alpha-TeO2 [P41212] | HISS | calculated lowest direct bandgap 4.819 eV [lab value: smallest direct gap 3.79 eV (alpha-TeO2 (paratellurite), powder, diffuse reflectance spectroscopy)]
HfTaCS [P6̄m2, #187] | vdW-DF2 | near-Fermi-level density of states (DOS, window half-width ≈ 0.2 eV) 0.363 states/eV per atom
CsKS [P42/mmc] | SG4 (remark: without LO-TO splitting) | top zone-centre optical mode 176 cm⁻¹
Ca₂Bi₂O₇ [C2/m, #12] | DFT-r2SCAN (remark: without LO-TO splitting) | top zone-centre optical mode 734 cm⁻¹
KLaPo2 [P63/mmc] | vdW-DF-C09 (remark: without LO-TO splitting) | top zone-centre optical mode 145 cm⁻¹
ordered Ga₀.₃₇₅Al₀.₆₂₅P [P3m1, #156] | DFT-r2SCAN | calculated bandgap 1.9 eV
indium(II) selenide [C2/m, #12], -3% uniaxial strain along [001] | vdW-DF2 | strain energy per atom 0.836 meV per atom | stress along the uniaxial loading direction (positive for tension) -0.239 GPa
rhombohedral barium metatitanate | LAK | calculated bandgap 2.9 eV [lab value: BaTiO3 (tetragonal, P4mm): band gap 3.2 eV]
ZrTiCu2Si4 [P4mm] | DFT-PBEsol | lowest ω_opt(Γ) (< 0 if imaginary) 144.2 cm⁻¹ | basal-plane resistivity due to electron-phonon scattering at 300 K 25.83 μΩ cm | phonon resistivity ρ_ph parallel to c at T = 300 K 37.07 μΩ cm | electron-phonon coupling constant λ 0.354 | electron mean free path (EMFP) at 300 K 6.360 nm
V2Zn3 [P-1] | HISS | near-Fermi-level density of states (DOS, window half-width ≈ 0.4 eV) 0.239 states/eV per atom | spin polarisation near the Fermi level -26.24 % | maximum local spin moment 1.052 Bohr magnetons
Rb₄Ta₃NbO₁₂ [Im3̄m, #229] | HISS | calculated lowest direct bandgap 3.970 eV
AuAg₂Sn [C2/m, #12] | DFT-HSE06 | calculated bandgap 0.0 eV
SrMg₂Zr₃N₆ [C2/m, #12] | M06-SX | calculated bandgap 2.1 eV
GeSb2Se2Te2 [R-3m], +2% biaxial strain in the (10-10) plane | DFT-r2SCAN | lowest ω_opt(Γ) (< 0 if imaginary) -69.68 cm⁻¹
Cd₃Hg₂S₄Te [Imm2, #44] | PET-MAD-S 1.6 (machine-learned potential) | V/N 27 Å³/atom
Sr₂PdPtH₈ [C2/m, #12] | MS1 | E_form -0.5 eV per atom